r2SCAN meta-GGA run on CuDySi [P63/mmc] finished: atomic volume = 18.4 Å³ per atom; vs observed: volume 18.40 Å³/atom (diffraction)
r2SCAN meta-GGA run on TiV14Cr [Cmmm] finished: atomic volume = 13.5 Å³ per atom
r2SCAN meta-GGA run on In4Ba9H [I4/m] finished: atomic volume = 42.1 Å³ per atom
r2SCAN meta-GGA run on AuSrSi [P-6m2] finished: atomic volume = 24.5 Å³ per atom
r2SCAN meta-GGA run on KBC4N4 [I41/a] finished: atomic volume = 17.3 Å³ per atom
r2SCAN meta-GGA run on HfCo6Si4 [P-6m2] finished: atomic volume = 11.6 Å³ per atom
r²SCAN+rVV10 run on C8H12N6O4 [P21/c] finished: atomic volume = 9.2 Å³ per atom
r2SCAN meta-GGA run on YCe4N5 [I4/mmm] finished: atomic volume = 16.1 Å³ per atom
r2SCAN meta-GGA run on EuC2O2N2 [R3c] finished: atomic volume = 11.9 Å³ per atom; vs observed: volume 12.14 Å³/atom (293 K, diffraction)
r²SCAN+rVV10 run on PrKGeSe4 [P21] finished: atomic volume = 29.2 Å³ per atom; vs observed: volume 29.20 Å³/atom (298 K, diffraction)
r²SCAN+U run on PuCdAgO5 [C2/c] finished: atomic volume = 16.1 Å³ per atom
r²SCAN+rVV10 run on MnCs4As2S8 [P-1] finished: atomic volume = 30.8 Å³ per atom; vs observed: volume 32.19 Å³/atom (293 K, diffraction)
r²SCAN+rVV10 run on HgGeF5 [P-1] finished: atomic volume = 14.5 Å³ per atom
r2SCAN meta-GGA run on TiPN3 [C2/c] finished: atomic volume = 9.8 Å³ per atom
r²SCAN+rVV10 run on TaRb3Te2Se2 [Fmm2] finished: atomic volume = 38.9 Å³ per atom
r2SCAN meta-GGA run on CaSiO3 [P21/c] finished: atomic volume = 12.3 Å³ per atom; vs observed: CaSiO3 (P-1): volume 12.56 Å³/atom (diffraction)